Simulation summary

Nb2GaSi (P63/mmc, no. 194) by PET-OMAD-S (machine-learned potential) -> volume 17 Å³ per atom
Cs3RbIr2Cl2Br10 (Pmm2), at 8 GPa by SevenNet-l3i5 (machine-learned potential) -> volume 26 Å³ per atom
CaLa2Ag6 (P6/mmm, no. 191), -1.6% [11-20] uniaxial strain by r2SCAN -> volume 24 Å³ per atom
MgCd2Te3 (C2, no. 5) by PET-MAD-S 1.6 (machine-learned potential) -> volume 31 Å³ per atom
CdHg3S4 (P-43m, no. 215), under biaxial strain of +3% in the (110) plane by TM -> volume 26 Å³ per atom
B3N2P (Fmm2, no. 42) by LDA -> volume 11 Å³ per atom
CHN5O3 (Cc), -2.4% uniaxial strain along [001] by r2SCAN+D3(BJ) (remark: doubtful: two programs disagree under rVV10) -> volume 11 Å³ per atom; vs measured: unstrained CHN5O3 (Cc): volume 11.22 Å³/atom (173 K, diffraction)
WRh3 (P63/mmc, no. 194) by r2SCAN -> volume 14 Å³ per atom; vs measured: volume 14.00 Å³/atom (diffraction)
HoSH (P-6m2) by PET-OMat-S (machine-learned potential) -> volume 15 Å³ per atom
87R-SiC (R3m, no. 160), under biaxial strain of -1.2% in the (11-20) plane by PBEsol -> volume 10 Å³ per atom; vs measured: unstrained SiC (R3m): volume 10.34 Å³/atom (diffraction)
WSi2 (Pnma, no. 62) by PET-OMat-S (machine-learned potential) -> volume 14 Å³ per atom; vs measured: WSi2 (I4/mmm): volume 13.48 Å³/atom (diffraction)
CuInTe2 (I-42d), -1.5% uniaxial strain along [001] by r2SCAN -> volume 30 Å³ per atom; vs measured: unstrained CuInTe2 (I-42d): volume 29.33 Å³/atom (diffraction)
NaGaSe2 (Ibam, no. 72) by PET-OMat-S+D3(BJ) (machine-learned potential) -> volume 22 Å³ per atom
AcCd2BiO6 (R3, no. 146), under biaxial strain of -1.2% in the (0001) plane by MACE-MPA-0 (machine-learned potential) -> volume 16 Å³ per atom
V6Cu3Ag (Amm2, no. 38) by SevenNet-0 (machine-learned potential) (remark: doubtful: it relaxed to a cell whose proportions differ from the given one's by over 8%) -> volume 14 Å³ per atom
Hf6C2B (P-31m, no. 162), P-31m-ordered, unlike-pair fraction 33% by SevenNet-0 (machine-learned potential) -> volume 17 Å³ per atom
Sc4TeSe5 (C2, no. 5) by r2SCAN -> volume 25 Å³ per atom
NbPt3 (I4/mmm), -1.2% biaxial strain in the (001) plane by PBEsol -> volume 15 Å³ per atom; vs measured: unstrained NbPt3 (P21/m): volume 15.35 Å³/atom (diffraction)
Pd3GeSe5 (R3, no. 146) by SevenNet-0 (machine-learned potential) -> volume 20 Å³ per atom
Ti2FeCu (P4/mmm) by HSE06 -> volume 13 Å³ per atom
β-Al2TiO5 (Cmcm, no. 63), +1% [001] uniaxial strain by rigid-ion Morse (force field) (remark: doubtful: it relaxed to a cell whose proportions differ from the given one's by over 8%) -> volume 10 Å³ per atom
Te3Se4 (C2/m, no. 12), under 6 GPa by vdW-DF3-opt2 -> volume 24 Å³ per atom
Cd2ZnSb2 (P3m1, no. 156) by SCAN+rVV10 -> volume 25 Å³ per atom
Pt3HfTeSe7 (P3m1), at 1 GPa by r2SCAN+rVV10 -> volume 22 Å³ per atom
Ru2Co3Ga (Cmmm, no. 65) by PET-OMat-S (machine-learned potential) -> volume 12 Å³ per atom
Cd2Hg2STe3 (P3m1), +0.5% biaxial strain in the (0001) plane by HSE06 -> volume 33 Å³ per atom
Pd2CuSn4 (R-3m, no. 166), under biaxial strain of +3% in the (11-20) plane by PET-MAD-S 1.6 (machine-learned potential) -> volume 21 Å³ per atom
HfTi3C2N2 (R-3m, no. 166) by PBEsol -> volume 10 Å³ per atom
BaCa3Rh6Cu2 (R3m, no. 160), -3.6% [0001] uniaxial strain by PBEsol -> volume 17 Å³ per atom
WTeO6 (R-3, no. 148) by r2SCAN -> volume 12 Å³ per atom
WMn2Ge (P4/mmm, no. 123) by LDA -> volume 12 Å³ per atom
Ga4Al4TeSe7 (P3m1, no. 156), under biaxial strain of +0.75% in the (0001) plane by PET-MAD-S 1.6+D3(BJ) (machine-learned potential) -> volume 25 Å³ per atom